{"compound": "RbCrSe2", "space_group": "R3m", "method": "r2SCAN+rVV10", "maximum site-projected spin moment [μ_B]": 3.116}
{"compound": "Ba3RuFe2O9", "space_group": "P-3m1", "method": "HSEsol", "maximum site-projected spin moment [μ_B]": 3.933}
{"compound": "trigonal BaV2CoO8", "space_group": "No. 147", "method": "HISS", "remark": "doubtful: the run may have ended in a false, metastable or unconverged electronic or spin state", "maximum site-projected spin moment [μ_B]": 1.208}
{"compound": "trigonal Fe2Co3Ge", "space_group": "No. 164", "system": "neutral vacancy on the germanium sublattice, 36-atom cell", "method": "GAM", "maximum site-projected spin moment [μ_B]": 2.986}
{"compound": "elpasolite Cs2NaUCl6", "method": "MGGAC", "remark": "doubtful: the run may have ended in a false, metastable or unconverged electronic or spin state", "maximum site-projected spin moment [μ_B]": 2.866}
{"compound": "orthorhombic BaNb2O6", "space_group": "No. 55", "system": "rhenium atom occupying a niobium lattice site, 1 in 8", "method": "r2SCAN+rVV10", "remark": "doubtful: differences from other cells or methods may come from unequal k-meshes, smearings or other settings", "maximum site-projected spin moment [μ_B]": 0.936}
{"compound": "ilmenite-type LiNbO3", "space_group": "R-3", "system": "Re substituting for Nb, 1 in 8", "method": "r2SCAN meta-GGA", "remark": "doubtful", "maximum site-projected spin moment [μ_B]": 1.011}
{"compound": "(11-20)-oriented rhombohedral La2ZnCrO6 surface", "space_group": "No. 148", "system": "5.5 Å film", "method": "HSE06 hybrid DFT", "remark": "doubtful: the result may have an error that comes from the set-up or the analysis", "maximum site-projected spin moment [μ_B]": 1.689}
{"compound": "tetragonal CeCuOS", "space_group": "No. 129", "method": "DFT (PBEsol)", "maximum site-projected spin moment [μ_B]": 0.860}
{"compound": "Rb2NaMnF6", "system": "(100) film, about 12 Å thick", "method": "DFT (PBEsol)", "maximum site-projected spin moment [μ_B]": 3.328}
{"compound": "(11-20)-oriented trigonal KMnVF6 surface", "space_group": "No. 149", "system": "10.9 Å film", "method": "r2SCAN meta-GGA", "maximum site-projected spin moment [μ_B]": 4.400}
{"compound": "triclinic Cu3Nb2O8", "space_group": "No. 2", "method": "r2SCAN+D3(BJ)-ATM", "remark": "not the ground state", "maximum site-projected spin moment [μ_B]": 0.682, "expt.": "ordered moment 0.89 μB (triclinic, polar helicoidal magnetic phase, powder, for Cu, 1.6 K)"}
{"compound": "(001)-oriented tetragonal VNbO4 surface", "space_group": "No. 88", "system": "10.1 Å film", "method": "BEEF-vdW", "maximum site-projected spin moment [μ_B]": 1.786}
{"compound": "tetragonal Ag4Br3I", "space_group": "No. 121", "system": "neutral vacancy on the iodine sublattice, 32-atom cell", "method": "RS-DDH", "maximum site-projected spin moment [μ_B]": 0.045}
{"compound": "(100)-oriented tetragonal FeNi5Ga2 surface", "space_group": "No. 139", "system": "3.7 Å film", "method": "DFT (PBEsol)", "maximum site-projected spin moment [μ_B]": 3.011}
{"compound": "cubic perovskite BaFeO3", "system": "arsenic atom occupying an iron lattice site, 1 in 7", "method": "HSE06 hybrid DFT", "remark": "doubtful: the result may have an error that comes from the set-up or the analysis", "maximum site-projected spin moment [μ_B]": 3.712}